Simulation summary

compound  space group  case  theory  remark  result  experiment
InGa2AlSb4  R3m  -  DFT-PBEsol  without LO-TO splitting  highest Γ-point phonon frequency 316 1/cm  -
CrBiMoSb3  Pm  -  PW91  doubtful  volume 25.5 Å3/atom  -
La4InSnSi4  P4/m  on the lattice of La4InSnGe4  DFT-PBE  -  mean nearest-neighbor separation 2.866 Å; average Si-site bond length (first coordination sphere) 2.403 Å  -
YAl3O6  R3  -3.6% uniaxial strain along [0001], other dimensions held  DFT (LDA)  without LO-TO splitting  highest Γ-point phonon frequency 800 1/cm  -
LaPd2Sb2  P4/nmm  -  DFT-PBEsol  -  density of states within about 0.2 eV of the Fermi energy 0.375 states/eV per atom  -
ordered Ga0.5Al0.5N  R3m  +1% biaxial strain in the (0001) plane  DFT (LDA)  -  effective mass of electrons 0.23 m_0  -
indium monosulfide  -  2D slab  HSE06@PBE  -  calculated minimum vertical band gap 2.906 eV  -
La2TiN2S2  P-6m2  on the lattice of La2ZrN2S2  DFT-HSE06  -  calculated E_g 0.60 eV  -
CsCl-type CsBr  Pm-3m  at 3 GPa  DFT-r2SCAN  without LO-TO splitting  highest Γ-point phonon frequency 99 1/cm  CsBr (Pm-3m) at ambient pressure: highest zone-centre phonon 76.39 cm⁻¹ (measured phonon dispersion)
HgAsNI2  Amm2  on the lattice of HgPNI2  HSE06@PBE  -  calculated minimum vertical band gap 2.103 eV  -
ordered Zr0.25Ti0.75O2  Immm  +2% biaxial strain in the (001) plane  DFT-PBEsol  -  m_h* (harmonic average over directions) 2.248 m_0; strain-induced change in total energy 15.24 meV atom⁻¹; average in-plane normal stress (+ tensile, − compressive) 11.10 GPa  -
RuPd2Pt3Si3  Amm2  on the lattice of RuPd2Ni3Si3  DFT-r2SCAN  -  mean nearest-neighbor separation 2.299 Å; avg. NN distance at the Pt site (12 neighbors) 2.594 Å  -
ordered SnSe0.25Te1.75  Pm  on the lattice of W4SeTe7  PBE+D3(BJ)  -  mean nearest-neighbor separation 2.802 Å; avg. NN distance at the Sn site (8 neighbors) 3.062 Å  -
rock salt vanadium carbide  -  -2% biaxial strain in the (001) plane  DFT-r2SCAN  -  lowest optical-branch frequency at the BZ center (negative for an imaginary mode) 504.8 1/cm  -
AuLi  P63/mmc  -  PET-OMat-S (machine-learned potential)  -  lowest optical-branch frequency at the BZ center (negative for an imaginary mode) 79.79 1/cm  -
SrPbHf2O6  Amm2  -  DFT-PBEsol  -  effective mass of electrons 0.74 m_0  -